ordered Mg₂.₅Zn₀.₅SiO₅ (C2/m); rigid-ion Morse (force field) (remark: doubtful: the cell and its end members may not have kept one structure); E_mix (ref. Zn₃SiO₅ and Mg₃SiO₅, both P4/nmm): 3.153 meV/atom
ordered Mg₀.₅Zn₀.₅Se (P6₃mc), (101̄0) surface plane, film 7.1 angstroms in thickness; HSE06; E_vac − E_CBM: 3.87 eV
ordered In₀.₂Al₀.₈ (I4/mmm), (110) surface plane, film 6.3 angstroms in thickness; PBE; specific surface energy: 0.65 J/m2
NiAl5 (P2/m); r2SCAN; minimum atomic pair distance r_min: 2.584 Å
SnGeSi2C4 (Pm); PBEsol; mean atomic volume: 12.1 A^3/atom
Ge₅Si₇ (Cm), neutral Ge monovacancy (site 5 of 5), 36-atom supercell, Si-rich conditions; rSCAN (remark: doubtful: it includes the strain energy of another functional's geometry); formation energy E_f: 3.29 eV
TlGaSe₂ (I4/mcm); PW91 (remark: doubtful: it includes the strain energy of another functional's geometry); E_form: -0.55 eV per atom
ThSe₃ (P2₁/m); LDA; electron band mass: 0.37 m₀
In2SeS, sheet, under -1.2% of biaxial strain in its plane; HSEsol; theoretical largest E_g near the Fermi energy: 2.782 eV; theoretical HOMO-LUMO gap: 2.782 eV
bcc Cr, (111) surface plane, film 6.5 angstroms in thickness; LDA (VWN) (remark: doubtful: it includes the strain energy of another functional's geometry); specific surface energy: 4.09 J/m2; vs experimental value: Cr (bcc, Im-3m): mean surface energy 2.2 J/m²
Al2NP (P-4m2), (100) surface, 5.3 Å film; r2SCAN; mean distance to the closest neighbouring atom: 2.016 Å; film thickness measured between the outermost atomic centers: 4.233 Å; minimum atomic pair distance r_min: 1.885 Å
ordered HgS₀.₂Se₀.₄Te₀.₄ (R3m), (112̄0) surface plane, film 8.8 angstroms in thickness; PBE; ionization potential: 5.06 eV
TaAsP (C2/m), neutral P-on-As antisite, 36-atom cell; r2SCAN; D(E) averaged from about 0.4 eV below to about 0.4 eV above E_F: 0.114 states/eV per atom
WP (P6̄m2), (112̄0) surface plane, film 11.2 angstroms in thickness; PBEsol; mean distance to the closest neighbouring atom: 2.423 Å; film thickness measured between the outermost atomic centers: 10.04 Å; minimum atomic pair distance r_min: 2.361 Å
PtNi (C2/m); PBE; D(E) averaged from about 0.4 eV below to about 0.4 eV above E_F: 1.458 states/eV per atom; spin polarisation near the Fermi level: -41.69 %; largest single-site spin moment (m_max): 0.713 μB; direction-averaged Drude plasma frequency: 6.891 eV; mean ρ_0 × λ over crystal directions: 4.997 10⁻¹⁶ Ω m²; vs experimental value: Ni0.5Pt0.5 (alloy, Fm-3m): ordered moment 0.28 μB (for Ni, magnetic diffuse neutron scattering)
3R-NbS2 (R3m), sheet, 5 layers; rVV10 (remark: doubtful: the result may have an error that comes from the set-up or the analysis); cleavage energy: 0.51 J/m2
CaAg (Cmcm); PBE; a-axis length: 4.117 Å; b-axis length: 11.36 Å; c-axis lattice parameter: 4.687 Å; vs experimental value: a = 4.058, b = 11.457, c = 4.654 Å (diffraction, on the paper's own axes)
In2AlAsSb2 (P3m1), (11-20) surface, 8.8 Å film; PBEsol; mean distance to the closest neighbouring atom: 2.643 Å; film thickness measured between the outermost atomic centers: 7.665 Å; minimum atomic pair distance r_min: 2.465 Å
15R-ZnS, (112̄0) surface plane, film 5.7 angstroms in thickness; LDA; ionization potential: 6.19 eV; vs experimental value: ZnS (phase not stated): ionisation energy 7.5 eV (photothreshold)
WMoS4 (C2/m), sheet, 1 layer; HSE06@PBE; theoretical VBM–CBM gap: 2.35 eV; vs experimental value: WMoS4 (alloy, P63/mmc): band gap 2.2 eV (1 layer, 300 K, scanning tunnelling spectroscopy)
epsilon-Ni₃N, (112̄0) surface plane, film 11.5 angstroms in thickness; PBE; mean distance to the closest neighbouring atom: 1.859 Å; film thickness measured between the outermost atomic centers: 10.43 Å; minimum atomic pair distance r_min: 1.793 Å
RbScO₂ (P6₃/mmc), (112̄0) surface plane, film 8.2 angstroms in thickness; r2SCAN; E_vac − E_CBM: 0.63 eV
Ti₂CN (Pmmn), (010) surface plane, film 6.4 angstroms in thickness; PBEsol; specific surface energy: 1.66 J/m2
rock-salt ZnO; r2SCAN; theoretical VBM–CBM gap: 1.57 eV; vs experimental value: ZnO (phase not stated): band gap 3.4 eV (bulk, experimental value)